Q: What does r2SCAN give for rock-salt titanium mononitride (Fm-3m, cubic) (+2.4% [001] uniaxial strain)?
A: The phonon-limited resistivity at 300 K is 19.2 μΩ cm.
In the lab, unstrained TiN (rock-salt, Fm-3m) shows a resistivity of 25 μΩ cm.

Task: estimate the PBEsol result for MoWC (Pmn2<sub>1</sub>, orthorhombic).
Answer: phonon-limited resistivity at 300 K 20.0 μΩ cm

Task: estimate the PBEsol result for D022 NbPd<sub>3</sub> (I4/mmm, tetragonal).
Answer: phonon-limited resistivity at 300 K 12.6 μΩ cm

Q: What does r2SCAN give for AlB2-type zirconium diboride?
A: The phonon-limited resistivity at 300 K is 5.1 μΩ cm.
Experiment gives ZrB2 (P6/mmm) a resistivity of 6.36 μΩ cm (polycrystal, 99% dense, 298 K, van der Pauw).

Q: What does PBEsol give for TaWN<sub>2</sub> (P-6m2, hexagonal) (remark: doubtful)?
A: The phonon-limited resistivity at 300 K is 28.4 μΩ cm.

Task: estimate the PBEsol result for Mo (molybdenum) (Im-3m, cubic) (+3% shear deformation between [110] and [001]).
Answer: phonon-limited resistivity at 300 K 5.3 μΩ cm
As measured, unstrained Mo (bcc, Im-3m) has a resistivity of 5.2 μΩ cm (273 K).

Q: What does PBEsol give for WMoN<sub>2</sub> (P-6m2, hexagonal) (at the lattice parameters of TiMoN<sub>2</sub>)?
A: The phonon-limited resistivity at 300 K is 18.4 μΩ cm.

Q: What does r2SCAN give for rock-salt tantalum monocarbide (Fm-3m, cubic)?
A: The phonon-limited resistivity at 300 K is 19.8 μΩ cm.
As measured, it has a resistivity of 30 μΩ cm (fcc, 293 K).

Q: What does PBEsol give for Zr2TaNbN4 (P-6m2)?
A: The phonon-limited resistivity at 300 K is 24.4 μΩ cm.

Task: estimate the r2SCAN result for L12 LuPt3 (Pm-3m).
Answer: phonon-limited resistivity at 300 K 15.3 μΩ cm

Task: estimate the r2SCAN result for B2 CuPd (Pm-3m) (remark: doubtful).
Answer: phonon-limited resistivity at 300 K 3.7 μΩ cm
In experiments on it, the resistivity is 5.48 μΩ cm (polycrystal, 295 K, resistometry).

Task: estimate the PBEsol result for Al (aluminum) (Fm-3m, cubic) (ε<sub>biax</sub> = +1% in the (110) plane) (remark: doubtful: the k-mesh, or the interpolation on it, may be too coarse).
Answer: phonon-limited resistivity at 300 K 2.4 μΩ cm
Experiment gives unstrained Al (Fm-3m) a resistivity of 2.65 μΩ cm (293 K).